{"compound": "ordered Mg0.5Zn0.5O", "space_group": "P-4m2", "system": "at 4 GPa", "measured": "Mg0.5Zn0.5O (alloy, P63mc): band gap = 4.5 eV (film)", "method": "GW (G0W0@PBE)", "calculated bandgap [eV]": 3.90}
{"compound": "GaAs", "system": "under uniaxial strain of +2% in the [110] direction", "method": "PBE", "lowest Γ-point phonon frequency excluding acoustic modes (imaginary reported as negative) [cm⁻¹]": 249.2}
{"compound": "AuAg9InSn", "space_group": "P4mm", "system": "-1% uniaxial strain along [001]", "method": "PBEsol", "mean atomic volume [A^3/atom]": 17.5}
{"compound": "Sb2O3", "system": "sheet", "method": "PBE0@PBE", "calculated lowest direct bandgap [eV]": 4.829}
{"compound": "GaSb", "system": "under uniaxial strain of +0.8% in the [001] direction", "method": "r2SCAN", "E(ε) − E(0) [meV/atom]": 0.367, "stress along the uniaxial loading direction (positive for tension) [GPa]": 0.507}
{"compound": "Sr2ZrSnO6", "space_group": "C2/m", "system": "(001) in-plane biaxial strain of +1.5%", "method": "PBE", "mean atomic volume [A^3/atom]": 14.3}
{"compound": "TiS2", "space_group": "P-3m1", "system": "(0001) in-plane biaxial strain of +1.5%", "method": "GFN1-xTB (tight binding)", "remark": "doubtful: it relaxed to a cell whose proportions differ from the given one's by over 8%; without LO-TO splitting", "highest Γ-point phonon frequency [cm⁻¹]": 307}
{"compound": "Be2TaVGa2", "space_group": "P-6m2", "method": "PBEsol", "remark": "doubtful", "DOS within ~0.2 eV of E_F [states/eV per atom]": 0.611}
{"compound": "Ge2As2STe4", "space_group": "Cm", "method": "PET-OMAD-S (machine-learned potential)", "lowest Γ-point phonon frequency excluding acoustic modes (imaginary reported as negative) [cm⁻¹]": -128.9}
{"compound": "InGaAl2Se6", "space_group": "Pm", "method": "PBE0@PBE", "calculated lowest direct bandgap [eV]": 2.483}
{"compound": "MoGeSi", "space_group": "Cmmm", "method": "PET-MAD-S 1.6 (machine-learned potential)", "mean atomic volume [A^3/atom]": 14.1}
{"compound": "CoNi2RuSi4", "space_group": "Pm", "system": "at 6 GPa", "method": "r2SCAN", "mean atomic volume [A^3/atom]": 11.9}
{"compound": "chalcopyrite CuInTe2", "system": "(110) in-plane biaxial strain of +0.75%", "measured": "unstrained CuInTe2 (I-42d): volume = 29.33 Å³/atom (diffraction)", "method": "PBE", "mean atomic volume [A^3/atom]": 31.6}
{"compound": "VSe2", "system": "sheet", "method": "PBEsol", "DOS within ~0.2 eV of E_F [states/eV per atom]": 0.563, "electron spin polarization in an energy window around E_F [%]": -10.94, "largest atomic spin magnetic moment [μ_B]": 0.549}
{"compound": "ordered Ta0.5Nb0.5Co3", "space_group": "P4/mmm", "system": "uniaxial [100] strain of +2%, laterally clamped", "method": "PBEsol", "⟨d_NN⟩ [Å]": 2.534, "smallest first-neighbour distance of tantalum [Å]": 2.537, "longest center-to-vertex distance in the Ta coordination polyhedron [Å]": 2.562}
{"compound": "AgCd2AlTe4", "space_group": "P1", "method": "HSE06", "calculated bandgap [eV]": 1.00}